DFT results

r²SCAN predicts that cubic RuNbK<sub>2</sub>O<sub>6</sub> (Fm-3m) has an a-axis length of 7.864 Å, a theoretical density of 5.028 g/cm^3 and a mean nearest-neighbour distance of 2.116 Å.
r²SCAN predicts that Nb5Pd (Cmmm) (+2% biaxial strain in the (010) plane) has an a-axis length of 4.752 Å, a unit cell dimension b of 13.25 Å, a c of 3.387 Å, a theoretical density of 8.894 g/cm^3, a mean nearest-neighbour distance of 2.773 Å and a min. Nb–1NN distance of 2.750 Å.
r²SCAN gives tetragonal BeMgGe<sub>2</sub>P<sub>4</sub> (I-4) (-3.6% (001) biaxial strain) an a-axis length of 5.232 Å, a c of 11.05 Å, a theoretical density of 3.321 g/cm^3, a mean nearest-neighbour distance of 2.241 Å, a min. Ge–1NN distance of 2.317 Å and a maximum first-shell Ge–neighbour separation r<sub>max</sub> of 2.326 Å.
r²SCAN gives orthorhombic ZrSi<sub>2</sub>CGe<sub>2</sub> (Imm2) (+1.5% (100) biaxial strain) an a-axis length of 3.160 Å, a unit cell dimension b of 3.941 Å, a c of 18.40 Å, a theoretical density of 4.414 g/cm^3, a mean nearest-neighbour distance of 2.199 Å and a min. Ge–1NN distance of 2.408 Å.
GGA-PBEsol predicts that orthorhombic GaCuPt<sub>2</sub> (Cmmm) has an a-axis length of 5.587 Å, a unit cell dimension b of 6.995 Å, a c of 2.826 Å, a theoretical density of 15.74 g/cm^3 and a mean nearest-neighbour distance of 2.647 Å.
HSE06 gives cubic MgCaRb<sub>2</sub>F<sub>6</sub> (Fm-3m) (P = 4.5 GPa) an a-axis length of 8.354 Å, a theoretical density of 3.980 g/cm^3, a mean nearest-neighbour distance of 2.192 Å, a min. Mg–1NN distance of 1.972 Å, a maximum first-shell Mg–neighbour separation r<sub>max</sub> of 1.972 Å and a volume strain ε<sub>V</sub> of -6.229 %.
r²SCAN predicts that trigonal GaIn<sub>2</sub>Na<sub>3</sub>O<sub>6</sub> (P-31m) has an a-axis length of 5.406 Å, a c of 5.657 Å, a theoretical density of 5.385 g/cm^3, a mean nearest-neighbour distance of 2.176 Å, a min. In–1NN distance of 2.188 Å and a maximum first-shell In–neighbour separation r<sub>max</sub> of 2.188 Å.
GGA-PBEsol gives HfRuAl2 (I-4m2) an a-axis length of 4.443 Å, a c of 6.269 Å, a theoretical density of 8.951 g/cm^3, a mean nearest-neighbour distance of 2.719 Å and an average bond length from Hf to its 8 closest atoms of 2.719 Å.
r²SCAN predicts that YCu4Zn2 (I4/mmm) has an a-axis length of 6.392 Å, a c of 4.946 Å, a theoretical density of 7.788 g/cm^3, a mean nearest-neighbour distance of 2.494 Å and an average bond length from Cu to its 11 closest atoms of 2.692 Å.
r²SCAN gives monoclinic strontium aluminate an a-axis length of 5.164 Å, a unit cell dimension b of 8.809 Å, a c of 8.445 Å, a theoretical density of 3.561 g/cm^3, a mean nearest-neighbour distance of 1.860 Å and a conventional unit-cell parameter β of 93.50 deg. In experiments on SrAl2O4 (P21), a = 8.444, b = 8.822, c = 5.16 Å (298 K, powder diffraction, on the paper's own axes).
r²SCAN predicts that monoclinic Zn<sub>10</sub>PtPd (C2/m) has an a-axis length of 7.718 Å, a unit cell dimension b of 7.409 Å, a c of 6.151 Å, a theoretical density of 9.498 g/cm^3, a mean nearest-neighbour distance of 2.674 Å and a conventional unit-cell parameter β of 108.2 deg.
r²SCAN gives half-Heusler PtTiGe (P = 15 GPa) an a-axis length of 5.803 Å, a theoretical density of 10.73 g/cm^3, a mean nearest-neighbour distance of 2.513 Å, a min. Pt–1NN distance of 2.513 Å, a maximum first-shell Pt–neighbour separation r<sub>max</sub> of 2.513 Å and a volume strain ε<sub>V</sub> of -7.234 %. Experiment gives PtTiGe (F-43m) at ambient pressure a = 5.935 Å (powder, diffraction).
r²SCAN predicts that trigonal TaHfSi<sub>2</sub>C<sub>4</sub> (P3m1) has an a-axis length of 3.271 Å, a c of 10.93 Å, a theoretical density of 7.603 g/cm^3 and a mean nearest-neighbour distance of 1.968 Å.
r²SCAN predicts that tetragonal Co<sub>6</sub>Ti<sub>4</sub>ScLu (I4/mmm) has an a-axis length of 4.304 Å, a c of 18.61 Å, a theoretical density of 7.370 g/cm^3, a mean nearest-neighbour distance of 2.594 Å, a min. Co–1NN distance of 2.532 Å and a maximum first-shell Co–neighbour separation r<sub>max</sub> of 3.043 Å.
r²SCAN+D3(BJ) predicts that ZrS2 (R-3m) (+0.5% biaxial strain in the (0001) plane) has an a-axis length of 3.692 Å, a c of 52.82 Å, a theoretical density of 3.723 g/cm^3, a mean nearest-neighbour distance of 2.567 Å, a min. S–1NN distance of 2.567 Å and a maximum first-shell S–neighbour separation r<sub>max</sub> of 2.567 Å. Measurements on unstrained ZrS2 (phase not stated) find a density of 3.87 g/cm³ (hexagonal).
r²SCAN gives tetragonal Al<sub>2</sub>Cu<sub>2</sub>NiPtTi<sub>2</sub> (P-4m2) an a-axis length of 4.222 Å, a c of 6.101 Å, a theoretical density of 8.100 g/cm^3 and a mean nearest-neighbour distance of 2.583 Å.